First-principles data

crystal & space group & system & method & remark & result & lab value \\
\hline
Cu$_2$NiSe$_3$ & #187 & - & AM05 & - & net magnetic moment 0.00 μB/atom & - \\
ordered W$_{0.5}$Mo$_{0.5}$S$_2$ & #10 & - & GFN1-xTB (tight binding) & - & density of states within about 0.2 eV of the Fermi level 0.463 states/eV per atom & - \\
ordered Sn$_{0.125}$Si$_{0.375}$Ge$_{0.5}$ & #38 & [100]–[001] shear strain: +1.2% & GFN1-xTB (tight binding) & - & energy relative to the unstrained cell 0.384 meV/atom; shear stress 0.424 GPa & - \\
BiSbSTe$_2$ & #160 & -2% (0001) biaxial strain & DFT-LDA & doubtful: the gap is so narrow that the bands may be inverted & hole mass (harmonic mean over directions) 0.070 m_e & - \\
Na3V4O8 & Pmmn & - & PBE+U & - & largest spin moment on one atom 1.840 μB & - \\
K$_2$PdC$_2$ & #164 & - & GGA-PBEsol & - & density 2.984 g/cm³; mean distance to the nearest neighbour 2.092 Å; lattice constant a 5.061 Å; lattice constant c 5.233 Å; mean distance from the K site to its 12 nearest neighbours 3.345 Å & a = 5.109 Å (295 K, synchrotron powder diffraction) \\
ordered Cd$_{0.2}$Zn$_{0.8}$S & #119 & - & GGA-PBE & - & bulk modulus 66 GPa & - \\
ordered ScIn$_{0.5}$Ga$_{0.5}$O$_3$ & #164 & +3% [11-20] uniaxial strain & GGA-PBE & - & mean electron effective mass 0.29 m_e & - \\